## LaCaPTe (space group R3m, rhombohedral)
r²SCAN results
remark: without LO-TO splitting
highest Γ-point phonon frequency: 235 1/cm

## AlLi2BSe4 (space group I-4, tetragonal)
r²SCAN results
remark: without LO-TO splitting
highest Γ-point phonon frequency: 559 1/cm

## cubic Mg2Si
PBEsol+D3(BJ) results
remark: doubtful: differences from other cells or methods may come from unequal k-meshes, smearings or other settings; without LO-TO splitting
highest Γ-point phonon frequency: 303 1/cm
measured: highest zone-centre phonon = 267 cm⁻¹ (at 300 K)

## ordered PbS0.25Se0.5Te0.25 (space group F222, orthorhombic)
GFN1-xTB (tight binding) results
remark: without LO-TO splitting
highest Γ-point phonon frequency: 222 1/cm

## Pb2Ga4Ca3 (space group C2/m, monoclinic)
PET-OMat-S (machine-learned potential) results
remark: without LO-TO splitting
highest Γ-point phonon frequency: 195 1/cm

## FeTaSc2 (space group Imm2, orthorhombic)
PET-OMat-S (machine-learned potential) results
remark: without LO-TO splitting
highest Γ-point phonon frequency: 260 1/cm

## ordered Zn0.5Cd0.25Hg0.25Se (space group I-42m, tetragonal)
PBEsol results
remark: without LO-TO splitting
highest Γ-point phonon frequency: 206 1/cm

## Al3Ni3RuTi (space group Amm2, orthorhombic)
SevenNet-l3i5 (machine-learned potential) results
remark: without LO-TO splitting
highest Γ-point phonon frequency: 360 1/cm

## In3Ga2As5 (space group C2)
SevenNet-l3i5 (machine-learned potential) results
remark: without LO-TO splitting
highest Γ-point phonon frequency: 218 1/cm
measured: In0.6Ga0.4As (alloy, F-43m): highest zone-centre phonon = 255 cm⁻¹ (far-infrared reflectivity)

## Zn6CoIr (space group Pmm2, orthorhombic)
PBEsol results
remark: without LO-TO splitting
highest Γ-point phonon frequency: 249 1/cm

## In2CF2 (space group P-3m1)
PBEsol results
remark: without LO-TO splitting
highest Γ-point phonon frequency: 455 1/cm

## Ni15Fe4Mn (space group P4/mmm, tetragonal)
MEAM (force field) results
remark: without LO-TO splitting
highest Γ-point phonon frequency: 307 1/cm

## AuSb3O6 (space group P2/m, monoclinic)
PBEsol results
remark: without LO-TO splitting
highest Γ-point phonon frequency: 598 1/cm

## LaCu3As2 (space group P-3m1, trigonal)
PET-MAD-S 1.6 (machine-learned potential) results
remark: without LO-TO splitting
highest Γ-point phonon frequency: 184 1/cm

## NbAlCa2O6 (space group Fm-3m, cubic)
PBEsol results
remark: without LO-TO splitting
highest Γ-point phonon frequency: 894 1/cm

## ordered Cd0.2Hg0.4Zn0.4S (space group R3m, rhombohedral)
Stillinger-Weber (force field) results
remark: without LO-TO splitting
highest Γ-point phonon frequency: 447 1/cm

## C22H18N2O2S4 (space group P21/c)
r²SCAN+D3(BJ) results
remark: without LO-TO splitting
highest Γ-point phonon frequency: 3188 1/cm

## Pt3CoCa2 (space group R-3m, rhombohedral)
HSE06 results
remark: not the ground state; without LO-TO splitting
highest Γ-point phonon frequency: 249 1/cm

## C5H8F4N2O (space group C2/c, monoclinic), at 0.5 GPa
PET-OMat-S+D3(BJ) (machine-learned potential) results
remark: without LO-TO splitting
highest Γ-point phonon frequency: 3059 1/cm

## PbBeN2 (space group I-42d, tetragonal)
PBEsol results
remark: without LO-TO splitting
highest Γ-point phonon frequency: 636 1/cm

## L12 InAg3
PET-OMAD-S (machine-learned potential) results
remark: without LO-TO splitting
highest Γ-point phonon frequency: 157 1/cm

## ordered Ga0.2In0.6Al0.2N (space group R3m, rhombohedral)
PBEsol results
remark: without LO-TO splitting
highest Γ-point phonon frequency: 732 1/cm

## Co4MnV5 (space group P4/mmm, tetragonal)
MACE-MPA-0 (machine-learned potential) results
remark: doubtful: it relaxed to a cell whose proportions differ from the given one's by over 8%; without LO-TO splitting
highest Γ-point phonon frequency: 256 1/cm

## TaCu2 (space group Immm)
r²SCAN results
remark: without LO-TO splitting
highest Γ-point phonon frequency: 215 1/cm